HSE06 run on PbTiO3 (Pbam) finished: average volume per atom = 12.2 Å^3/atom [expt.: PbTiO3 (P4mm): volume = 12.62 Å³/atom (298 K, diffraction)]